- Mg3TeSe2 (Cmcm): r²SCAN+rVV10 E$_{f}$ -1.28 eV/atom
- Bi2Mg8O11 (P2): r²SCAN+U E$_{f}$ -2.61 eV/atom
- ScTiN2 (P4/mmm): r2SCAN E$_{f}$ -2.03 eV/atom
- NaLiCa2Lu2Si2O8F4 (I41/acd): r2SCAN calculated density 4.83 g/cm^3, cohesive energy per atom 6.02 eV/atom
- Co$_{6}$O$_{7}$ (C2/m, No. 12): r²SCAN+U+rVV10 lowest energy among non-FM spin configurations, referenced to FM -138 meV per magnetic atom
- BaSrSi$_{2}$N$_{4}$ (Pbcm, No. 57), gap: HSE06: the Bethe-Salpeter equation (on r²SCAN's bands) E$_{b}$^BSE (lowest singlet exciton) 0.414 eV, energy of the lowest singlet exciton relative to the lowest triplet 70.5 meV
- Mn$_{5}$Ge$_{4}$O$_{18}$ (C2/m, No. 12): r2SCAN mean atomic volume 11.8 Å³ per atom
- InHf$_{3}$N$_{2}$ (P6$_{3}$/mmc, No. 194), (20-21) face: r2SCAN surface energy σ 1.72 J/m²
- Sr16BeCr7W8O48 (I4/m): r²SCAN+U calculated density 6.93 g/cm^3, energy relative to competing phases 33 meV per atom
- Ba$_{3}$In$_{4}$O$_{9}$ (R32, No. 155): an optimally tuned hybrid (PBE-based) tuned SR EXX fraction 23.4 %, ⟨r²⟩ − ⟨r⟩² of the Wannier function used for tuning 1.64 Å²
- Si$_{3}$C$_{2}$N$_{6}$ (R-3c, No. 167): HSE06 E$_{f}$ -0.25 eV/atom
- Nd$_{3}$BeAlSe$_{3}$S$_{4}$ (P6$_{3}$mc, No. 186): r2SCAN E$_{f}$ -1.90 eV/atom
- Cs$_{2}$LuMg$_{2}$ScSe$_{6}$ (P2$_{1}$/c, No. 14): G0W0 from r²SCAN calculated G₀W₀ quasiparticle band gap 3.89 eV
- LiAg$_{3}$Ta$_{4}$O$_{12}$ (R3, No. 146): r2SCAN magnetic moment 0.00 Bohr magnetons per atom
- HgWO$_{4}$ (C2/c, No. 15): r²SCAN+rVV10 calculated energy gap 2.62 eV
- ScPt$_{3}$ (P6$_{3}$/mmc, No. 194): r2SCAN E$_{f}$ -1.04 eV/atom; vs experiment: ScPt3 (Pm-3m): formation enthalpy -380 kJ/mol, or -0.98 eV/atom
- WTeSe (P-6m2, No. 187): r²SCAN+rVV10 calculated density 9.35 g/cm^3, energy relative to competing phases 51 meV per atom, cohesive energy per atom 4.82 eV/atom
- Hg(HF)F$_{2}$·H$_{2}$O (C2/m, No. 12): r²SCAN+rVV10 magnetic moment 0.00 Bohr magnetons per atom
- SnGeO$_{4}$ (Cmmm, No. 65): B3LYP mean atomic volume 10.9 Å³ per atom
- Cd$_{3}$ZnO$_{4}$ (Pmn2$_{1}$, No. 31): HSE06 calculated E$_{g}$^dir 1.31 eV, calculated E$_{gap}$ with SO coupling 1.30 eV, calculated density 6.42 g/cm^3, energy relative to competing phases 18 meV per atom; vs experiment: Cd3ZnO4 (alloy, Fm-3m): optical gap 2.8 eV
- Ag3PrSe3 (P-31m): r²SCAN+rVV10 bulk modulus B 55 GPa
- InAlS$_{3}$ (P6$_{1}$, No. 169): HSE06 calculated E$_{g}$^dir 3.56 eV, calculated E$_{gap}$ with SO coupling 3.47 eV, calculated density 3.29 g/cm^3, energy relative to competing phases -16 meV per atom
- NiCu$_{4}$Ge (P-3m1, No. 164): r2SCAN E$_{f}$ -0.03 eV/atom
- WO$_{3}$ (P6mm, No. 183): r2SCAN calculated density 6.34 g/cm^3, energy relative to competing phases 19 meV per atom, cohesive energy per atom 6.42 eV/atom; vs experiment: WO3 (P21/c): cohesive energy 2439.8 kJ/mol, or 6.3217 eV per atom (enthalpy of atomisation at 298.15 K); WO3 (monoclinic, P21/c): density 7.2 g/cm³